1. LiGaGe (P63mc), +2% biaxial strain in the (0001) plane: rSCAN total energy per atom referenced to zero strain 6.904 meV atom⁻¹, average in-plane stress (σxx + σyy)/2 (tensile > 0) 3.067 GPa
2. Ir2Al9 (P21/c), -2.4% uniaxial strain along [001]: DFT (PBE) theoretical Eg 0.00 eV
3. Li2ClI (R-3m), under biaxial strain of -3.6% in the (10-10) plane, other dimensions fixed: HSE06@PBE theoretical direct gap Eg,dir 4.152 eV
4. HfGe2SiO8 (Cmmm): DFT (PBEsol) theoretical direct gap Eg,dir 2.264 eV
5. B2 VFe: DFT (PBEsol) c12 199.8 GPa, c44 77.47 GPa, highest spin moment of any atom 0.998 Bohr magnetons, Poisson's ratio from the Hill-averaged bulk and shear moduli 0.376, aggregate compressional wave velocity VP 6.342 km s⁻¹, transverse wave speed cT in a polycrystalline solid 2.825 km s⁻¹; vs lab value: ordered moment 0.9 μB (for Fe, ordered alloy, sublattice average, slight atomic disorder, neutron diffraction)
6. In2Ga2SSe3 (P3m1), pressure: 2 GPa: r²SCAN+D3(BJ) lattice parameter a 3.795 Å, unit-cell edge length c 15.85 Å, theoretical density 5.361 g/cm³, mean NN distance 2.500 Å, d_min(Se–first shell) 2.461 Å, maximum distance from Se to its first-shell neighbors 2.588 Å
7. CdI2, 2D sheet, both in-plane lattice constants changed by -1.5%: SevenNet-0 (machine-learned potential) (remark: without LO-TO splitting) highest phonon wavenumber at q = 0 (without LO–TO splitting) 122 cm-1
8. TiCr3O6 (R3): DFT (r2SCAN) (remark: doubtful: it includes the strain energy of another functional's geometry) formation energy -2.57 eV atom⁻¹
9. Pd2MnO4 (I41/amd): PBE+U lattice parameter a 6.394 Å, unit-cell edge length c 8.546 Å
10. PdTe2, 2D sheet, both in-plane lattice constants changed by +1%: MACE-MPA-0 (machine-learned potential) total energy per atom referenced to zero strain 1.514 meV atom⁻¹, mean normal membrane stress (tension positive) 0.364 N/m
11. 2H-Ge, uniaxial strain ε = +3% along [11-20]: DFT (r2SCAN) volume 23.3 Å3/atom; vs lab value: unstrained Ge (Fd-3m): volume 22.63 Å³/atom (298 K, diffraction)
12. MgO (Fm-3m): revPBE+D3(BJ) direction-averaged hole mass mh (harmonic mean) 0.884 mₑ, Voigt–Reuss–Hill shear modulus 134.1 GPa, E_VRH 314.6 GPa, c11 316.4 GPa, c12 82.13 GPa; vs lab value: shear modulus 131 GPa (periclase, 298 K, isotropic aggregate (VRH)), Young's modulus 310 GPa (ceramic, 298 K), C11 286 GPa (single crystal, 293 K, ultrasonic), C12 91 GPa (rock-salt)
13. BaCaNb2O6 (P4/mmm), (001) plane strained biaxially by -2%: DFT (PBEsol) volume 12.7 Å3/atom
14. hexagonal BN, (0001) plane strained biaxially by +1%: optB88-vdW electron band mass 0.52 mₑ
15. InAlP2 (P3m1): TASK direction-averaged hole mass mh (harmonic mean) 0.383 mₑ
16. Au4InBi (R3), uniaxial strain ε = -3% along [0001]: PET-MAD-S 1.6 (machine-learned potential) volume 20.9 Å3/atom